Calculated properties

ZnCu2As2 (space group P2_1/c) | r2SCAN+rVV10 | E_form: 0.03 eV per atom
SiB2O5 (space group Ama2) | r2SCAN | net magnetization: 0.00 μB per atom
Os2RuO6 (space group Pnnm) | r2SCAN | calculated Eg: 0.00 eV
full-Heusler TiMn2Si | r2SCAN | mean atomic volume: 11.9 Å³/atom
FeMnGe2 (space group Pmn2_1) | r2SCAN | theoretical density: 7.33 g/cm3 | atomization energy per atom: 3.92 eV per atom | DOS(EF): 0.427 per eV per atom
barium dicarbide (space group I4/mcm) | r2SCAN | theoretical density: 4.48 g/cm3 | energy relative to competing phases: 182 meV/atom | atomization energy per atom: 5.71 eV per atom; vs expt.: BaC2 (tetragonal, I4/mmm): density = 3.895 g/cm³ (X-ray)
AlYB2O6 (space group C2/c) | DD-RSH-CAM with spin-orbit coupling | calculated Eg: 9.70 eV
Al2ZnNaN3 (space group Pmn2_1) | r2SCAN | E_form: -0.95 eV per atom
yttrium orthoniobate (space group I4_1/amd) | r2SCAN | bulk elastic modulus: 136 GPa
WAlO5 (space group Pc) | r2SCAN+rVV10 | net magnetization: 0.00 μB per atom
YNb3C3 (space group C2/m) | r2SCAN | mean atomic volume: 13.9 Å³/atom
CaY2S4 (space group I-4m2) | r2SCAN+rVV10 | mean atomic volume: 24.4 Å³/atom
TlSbO3 (space group P-31c) | HSE06 | calculated min. direct gap: 3.27 eV
WFeBa3N5 (space group Pnma) | PET-OMat, harmonic, on a structure that the potential relaxed and DFT didn't | MLIP-predicted lowest ω_opt(Γ) (< 0 if imaginary): 22 1/cm | highest zone-centre mode wavenumber from an ML force field neglecting LO/TO splitting: 877 1/cm | MLIP-predicted frequency of the softest cell-doubling mode (negative for an unstable mode): 15 1/cm | wavenumber of the largest imaginary mode from a machine-learned force field (written as negative, 0 if absent): 0 1/cm | maximum phonon frequency (machine-learning potential): 877 1/cm | ⟨ωph⟩ (ML potential): 288 1/cm
Cu2CoScO5 (space group Pc) | r2SCAN+U | theoretical density: 5.33 g/cm3 | energy relative to competing phases: 68 meV/atom
MoHf3As6 (space group Pmc2_1) | r2SCAN+rVV10 | mean atomic volume: 18.4 Å³/atom
FeCuLi2O4 (space group I-4m2) | r2SCAN+U | shear modulus μ: 93 GPa | elastic modulus: 230 GPa
Ta3SiBi2 (space group Cm) | r2SCAN | E_form: -0.23 eV per atom
Ti2Si2O7 (space group P2_1/c) | r2SCANh | band gap calculated with the r2SCANh hybrid functional: 2.44 eV | r²SCANh direct–fundamental gap difference: 0.04 eV
(0001) Nb3TiS6 surface (space group P6_322) | r2SCAN | work function: 3.21 eV
Sc2ZrTaN5 (space group C2/m) | r2SCAN | mean atomic volume: 12.7 Å³/atom
(104) iron monosilicide surface (space group P2_1/c) | r2SCAN | work function: 4.64 eV
FeLi2F4 (space group P-42m) | r2SCAN+U | calculated min. direct gap: 3.02 eV
Pd5CoSi3 (space group Amm2), double counting: fixed, bands: pbesol, kelvin: 600 | PBEsol+DMFT at 600 K with a fixed double counting | relative DMFT spectral weight of the magnetic ions at the poorer gap edge (taken as 0 for no gap or a gap set by a wide band): 0.00 %
Fe3N3H2 (space group P1) | r2SCAN | mean atomic volume: 10.0 Å³/atom
HfSi6 (space group Cmcm) | r2SCAN | theoretical density: 4.49 g/cm3 | energy relative to competing phases: 494 meV/atom | atomization energy per atom: 4.66 eV per atom | DOS(EF): 0.50 per eV per atom
pyrochlore cadmium osmate | HSE06 | calculated min. direct gap: 1.66 eV | theoretical density: 9.02 g/cm3; vs expt.: smallest direct gap = 0.15 eV (cubic pyrochlore, single crystal, optical conductivity)
VSr3O5 (space group Pnma) | r2SCAN+U | theoretical density: 4.81 g/cm3 | energy relative to competing phases: 70 meV/atom
Cr2BaTe4 (space group P2/c) | r2SCAN | theoretical density: 5.42 g/cm3 | energy relative to competing phases: 51 meV/atom | atomization energy per atom: 3.47 eV per atom
claudetite (arsenious oxide) | HSE06+D3 | mean atomic volume: 15.8 Å³/atom; vs expt.: volume = 16.56 Å³/atom (diffraction)
In2SiF6 (space group Fm-3m) | HSE06 | calculated Eg: 4.58 eV
Ta7S12 (space group C2/m) | r2SCAN+rVV10 (remark: the magnetic order is undecided) | largest site-resolved magnetic moment: 0.44 μ_B | saturation magnetic polarisation Js: 0.00 T | modulus of the electron spin polarization P(EF): 0.00 % | FM stabilisation energy against the most favourable competing order: 0.0 meV per magnetic atom